TiCoGe (P-6m2) by HSEsol => atomic volume 13.3 Å^3/atom
tetragonal CaMg₆Y (No. 123) by DFT (LDA) => atomic volume 24.6 Å^3/atom
cubic Ag₃Pd (No. 221) by DFT-PBEsol => atomic volume 16.1 Å^3/atom
cubic ScPdAs (No. 216) by MS2 => atomic volume 18.8 Å^3/atom
monoclinic Cu₃TaSeS₂Te (No. 8) by DFT-PBEsol => atomic volume 21.7 Å^3/atom
orthorhombic Sr₃In₄ (No. 71) by WC (remark: doubtful: it relaxed to a cell whose proportions differ from the given one's by over 8%) => atomic volume 31.7 Å^3/atom
orthorhombic Mg₃Au₂Cu (No. 65) by PET-OMat-S (machine-learned potential) => atomic volume 17.3 Å^3/atom
orthorhombic FeAl₂ (No. 69) by hybrid DFT (HSE06) => atomic volume 15.7 Å^3/atom
tetragonal BaAu₂ZnGa (No. 119) by optB86b-vdW => atomic volume 22.9 Å^3/atom
Ti2TaW5 (C2/m), +1.5% biaxial strain in the (001) plane by DFT (r2SCAN) => atomic volume 16.3 Å^3/atom
hexagonal BaCdGe (No. 194) by PET-MAD-S 1.6 (machine-learned potential) => atomic volume 30.3 Å^3/atom [lab value: volume = 29.99 Å³/atom (diffraction)]
rhombohedral NaLiTlSb (No. 160) by WC (remark: doubtful: it relaxed to a cell whose proportions differ from the given one's by over 8%) => atomic volume 27.1 Å^3/atom
cubic Na₃AgBr₃I (No. 221) by hybrid DFT (HSE06) => atomic volume 28.0 Å^3/atom
Li2MgZnAs2 (P-4m2) by DFT (r2SCAN) => atomic volume 18.6 Å^3/atom
orthorhombic AgAl₃ (No. 47) by PET-OMat-S (machine-learned potential) => atomic volume 16.8 Å^3/atom
rhombohedral Li₂YO₆I (No. 148), at 8 GPa by SevenNet-0+D3(BJ) (machine-learned potential) => atomic volume 11.0 Å^3/atom
monoclinic BaCu₂SnS₂Se₂ (No. 5) by DFT-PBEsol => atomic volume 24.0 Å^3/atom
triclinic K₂InBiI₄Br₂ (No. 1) by hybrid DFT (HSE06) => atomic volume 45.4 Å^3/atom
orthorhombic SnGeO₄ (No. 65), -1.5% biaxial strain in the (001) plane by AM05 => atomic volume 10.9 Å^3/atom
monoclinic Ba₂LaTaO₆ (No. 12), at 10 GPa by r²SCAN+D3(BJ)+SOC => atomic volume 15.0 Å^3/atom
trigonal CsSrBiBr₆ (No. 149) by DFT-PBEsol => atomic volume 43.7 Å^3/atom
monoclinic MgBe₂Se₃ (No. 9) by DFT (r2SCAN) => atomic volume 19.9 Å^3/atom
tetragonal LuZr₂NbO₈ (No. 82) by SevenNet-0+D3(BJ) (machine-learned potential) => atomic volume 11.6 Å^3/atom
monoclinic HfZrCo₂Cd (No. 5) by DFT-PBEsol => atomic volume 16.2 Å^3/atom
rhombohedral Lu₂OSeF₂ (No. 166) by DFT (r2SCAN) => atomic volume 14.7 Å^3/atom
orthorhombic MgRhCuGa (No. 47) by HISS (remark: doubtful: it relaxed to a cell whose proportions differ from the given one's by over 8%) => atomic volume 13.9 Å^3/atom
ZrSe (P4/nmm) by r²SCAN-L => atomic volume 21.0 Å^3/atom
trigonal Hg₄Se₃Te (No. 156) by DFT (r2SCAN) => atomic volume 31.0 Å^3/atom
tetragonal Sc₄Nb₄SnGe₃ (No. 107) by HISS+SOC => atomic volume 19.5 Å^3/atom
cubic Ta₂WRu (No. 225) by DFT (LDA) => atomic volume 15.6 Å^3/atom
hexagonal Sc₃Ga₄Si₂ (No. 189) by r²SCAN+SOC => atomic volume 17.3 Å^3/atom
tetragonal SrGeSSe (No. 123) by MS2 => atomic volume 25.6 Å^3/atom